As measured, unstrained SiC (3C, F-43m) has a band gap of 2.39 eV (298 K). HSE gives 3C-SiC in F-43m (+1.5% shear strain between [110] and [001]) a calculated band gap E_g of 2.29 eV. Measurements on unstrained Ag2HgSnS4 (wurtzite-stannite, Pmn21) find a band gap of 1.32 eV. LDA predicts that Ag2HgSnS4 in I-42m (+1% uniaxial strain along [001], other dimensions held) has a calculated band gap E_g of 0.00 eV. HSE predicts that rhombohedral HgZn4SSe4 in R3m (-1% equibiaxial strain in (10-10)) has a calculated band gap E_g of 1.21 eV. r2SCAN0 predicts that cubic SrCaAl4O8 in F-43m has a calculated band gap E_g of 6.49 eV. DD-r2SCANH gives AgNb3O8 in C2/c a calculated band gap E_g of 3.30 eV. HSE predicts that tetragonal CoPt8 in I4/mmm (-0.75% equibiaxial strain in (001)) has a calculated band gap E_g of 0.00 eV. Experimentally, MgTe (phase not stated) has a band gap of 3.49 eV. GGA-PBEsol predicts that MgTe in R3m has a calculated band gap E_g of 2.37 eV. WC gives monoclinic Rb3LaF6 in C2/m a calculated band gap E_g of 6.01 eV. When AgAlSe2 (I-42d) is measured, the band gap is 2.55 eV. HSE gives AgAlSe2 in P3m1 a calculated band gap E_g of 1.87 eV. GW (G0W0@r2SCAN) gives monoclinic Bi3SbO2Te4 in Cm a calculated band gap E_g of 1.09 eV. HSE predicts that tetragonal VIr2Zn in P4/mmm (+1% equibiaxial strain in (001)) has a calculated band gap E_g of 0.00 eV. r2SCAN+D3(BJ) predicts that rhombohedral LaHBrI in R3m has a calculated band gap E_g of 3.66 eV. HSE predicts that orthorhombic Hf3TiIn in Imm2 (uniaxial strain ε = +1% along [100]) has a calculated band gap E_g of 0.00 eV. r²SCAN gives V3Mn6Al2Ga in Immm (remark: doubtful) a calculated band gap E_g of 0.00 eV. As measured, YCo3B2 (P6/mmm) has a band gap of 0 eV (a metal, no gap). r²SCAN gives YCo3B2 in P6/mmm a calculated band gap E_g of 0.00 eV. DD-PBE0 predicts that trigonal Sr3AsP in P3m1 has a calculated band gap E_g of 1.25 eV.